- Ca2PO3N in Pnma: HSE06 hybrid DFT computed E_gap 5.48 eV
- PdGa2Te4 in #87: r²SCANh computed E_gap 1.31 eV
- Li4Ta2O7 in #2: r2SCAN meta-GGA computed E_gap 4.50 eV
- BaCaMgCd6P6 in #149: HSE06 hybrid DFT computed E_gap 0.85 eV
- NF3·HF in #8: r²SCANh computed E_gap 8.17 eV
- BaZrTe3 in P63/mmc: HSE06 hybrid DFT computed E_gap 0.00 eV
- Yb2GaSi in #38: DFT (PBEsol) computed E_gap 0.00 eV
- TlBaLaSc2Se2S4 in #2: HSE06 hybrid DFT computed E_gap 2.20 eV
- BeIrSbS2 in Pca21: HSE06 hybrid DFT computed E_gap 2.37 eV
- ε-Ag3Sn in #59: r²SCAN+rVV10 computed E_gap 0.00 eV [measured: band gap = 0 eV (a metal, no gap)]
- MgGeN2 in #122: HSE06 hybrid DFT computed E_gap 4.00 eV [measured: MgGeN2 (Pna21): band gap = 4.28 eV (film, optical transmittance)]
- Sr2PbTiO6 in #14: HSE06 hybrid DFT computed E_gap 2.18 eV
- SbS2 in #164: rev-vdW-DF2 computed E_gap 0.00 eV
- Ca2GeO4 in #61: r2SCAN meta-GGA computed E_gap 4.17 eV
- Na6BeO4 in P63mc: DD-RSH-CAM computed E_gap 5.82 eV
- ordered Mg0.5Zn0.5Br2 in #10: HSE06 hybrid DFT computed E_gap 4.64 eV
- CuZn2AlTe4 in #82: HSE06 hybrid DFT computed E_gap 2.04 eV
- Ra2TiSi2O8 in #100: r2SCAN meta-GGA computed E_gap 4.27 eV
- Cs2Si2Te2S3 in #198: HSE06 hybrid DFT computed E_gap 3.01 eV
- GaSi2P in #160: TASK computed E_gap 1.43 eV
- LiAlTiO4 in #74, start: r²SCAN: GW (G₀W₀@r²SCAN) computed E_gap 5.29 eV
- Ca2ZrNbO6 in #14: r²SCAN+rVV10 computed E_gap 0.00 eV
- Cs5V2Se6 in #1: HSE06 hybrid DFT computed E_gap 1.24 eV
- InS in #194: HSE06 hybrid DFT computed E_gap 1.76 eV [measured: InS (β, orthorhombic, Pnnm): band gap = 2.07 eV (indirect)]
- LuY(BO3)2 in P-1: r²SCAN0 computed E_gap 7.97 eV
- Mg2HgZnSb4 in #4: HSE06 hybrid DFT computed E_gap 0.47 eV
- Fe3GaAl in #166: r2SCAN meta-GGA computed E_gap 0.00 eV
- Fe2SnS4 in #111: r2SCAN meta-GGA computed E_gap 0.19 eV
- SiP2O7 in P63/m: GW (G₀W₀@r²SCAN) computed E_gap 10.07 eV
- InCl2F in #71: HSE06 hybrid DFT computed E_gap 4.77 eV
- LaRh3O6 in Pnma: HSE06 hybrid DFT computed E_gap 2.28 eV
- HgCd3As2I3 in #205: HSE06 hybrid DFT computed E_gap 1.91 eV